GW (G₀W₀@PBEsol) gives HfSnO4 (space group Cmmm) (+2.4% uniaxial strain along [100]) a calculated minimum vertical band gap of 3.792 eV.

Experimentally, unstrained ZnS (4H, P63mc) has a band gap of 3.85 eV. GW (G₀W₀@PBE) gives 4H-ZnS (+1.6% biaxial strain in the (0001) plane) a calculated minimum vertical band gap of 2.925 eV.

LDA predicts that CsKH6SnO6 (space group R3) (+1% biaxial strain in the (0001) plane) has a calculated minimum vertical band gap of 3.507 eV.

HSE06@PBE gives RbNaF2 (space group R-3m) a calculated minimum vertical band gap of 7.677 eV.

r2SCAN predicts that GeHf2O6 (space group C222) (+1% biaxial strain in the (100) plane) has a calculated minimum vertical band gap of 4.878 eV.

HSE06@PBE gives SrAgSeH (space group P4/nmm) (on the lattice of SrAgSeF) a calculated minimum vertical band gap of 1.998 eV.

PBE gives In2AlN3 (space group Cmc21) a calculated minimum vertical band gap of 1.001 eV.

In the lab, unstrained SiC (cubic, F-43m) shows a smallest direct gap of 6.0 eV (300 K). HSE06@PBE gives 10H-SiC (space group P3m1) (-1% uniaxial strain along [0001]) a calculated minimum vertical band gap of 4.184 eV.

PBE0 predicts that GeSc2Se2Te2 (space group Imm2) has a calculated minimum vertical band gap of 1.749 eV.

GLLB-SC gives Ga2AlAs3 (space group Imm2) (+1.5% biaxial strain in the (001) plane, other dimensions held) a calculated minimum vertical band gap of 1.375 eV.

As measured, unstrained AlP (zincblende, F-43m) has a smallest direct gap of 3.63 eV (4 K, optical). GW (G₀W₀@LDA) predicts that zinc-blende AlP (space group F-43m) (+1.6% biaxial strain in the (110) plane) has a calculated minimum vertical band gap of 3.455 eV.

HSE06@PBE gives BiTaBr8 (space group P2/m) a calculated minimum vertical band gap of 1.524 eV.

Measurements on unstrained FeSi (P213) find a smallest direct gap of 0.08 eV (single crystal, 4.2 K, infrared reflectivity and THz spectroscopy). LDA gives ε-FeSi (space group P213) (-2% biaxial strain in the (111) plane) (remark: doubtful: the gap is so narrow that the bands may be crossed or inverted) a calculated minimum vertical band gap of 0.092 eV.

PBEsol gives InAl3Se6 (space group Cm) a calculated minimum vertical band gap of 0.979 eV.

In the lab, unstrained CsGeI3 (R3m) shows a band gap of 1.51 eV (20 K, band-edge photoluminescence peak). PBEsol predicts that CsGeI3 (space group P21/m) (on the lattice of RbGeI3) has a calculated minimum vertical band gap of 2.253 eV.

PBE predicts that Li4NH (space group I41/a) (-1% biaxial strain in the (100) plane) has a calculated minimum vertical band gap of 2.357 eV.